- BaCu4Se3 (Cmcm), neutral Se vacancy (3-fold site), 32-atom cell, from the pure elements: MACE-MPA-0 (machine-learned potential) ΔE$_f$ 2.13 eV
- tetragonal CaTiO3 (I4/mcm): PBEsol volume per atom 11.1 Å³ per atom [measured: volume = 11.76 Å³/atom (298 K, diffraction)]
- LiH$_2$AsOF$_6$ (#74), neutral F vacancy (site 1 of 2), 44-atom cell: PBEsol (remark: doubtful: differences from other cells or methods may come from unequal k-meshes, smearings or other settings) highest spin magnetic moment among all atomic sites 0.171 Bohr magnetons
- CoPt$_2$ (#63), (001) facet, 9.5 Å film: PBEsol mean NN distance 2.587 Å, separation of the film's two opposite outermost atomic planes 7.611 Å, minimum interatomic distance 2.493 Å
- TiGaF$_6$ (#148), neutral Cu interstitial, 32-atom cell: MVS (remark: doubtful: the cells may differ in a second way, such as a distortion that only some of them made, so their differences needn't come from the stated change) density of states within about 0.4 eV of the Fermi energy 0.190 states/eV per atom
- FeCoPt$_3$Ni$_4$ (#8): EAM (force field) isotropic shear modulus μ (Hill approximation) 55.41 GPa, VRH-averaged elastic modulus E 152.1 GPa, highest zone-center phonon frequency of the computed cell 262.5 cm^-1, excess enthalpy over a mechanical mixture of C2/m Co$_2$Pt$_3$Ni$_4$ and C2/m Fe$_2$Pt$_3$Ni$_4$ -1.555 meV atom⁻¹, ν$_H$ 0.372, speed of sound (longitudinal, polycrystalline) 4.343 km/s
- HfNi6Zn (P-6m2): WC net magnetic moment μ 0.00 μ_B/atom
- NbW$_2$MoSe$_8$ (#8), neutral Se vacancy (site 7 of 8), 24-atom cell: HSEsol density of states within about 0.4 eV of the Fermi energy 0.087 states/eV per atom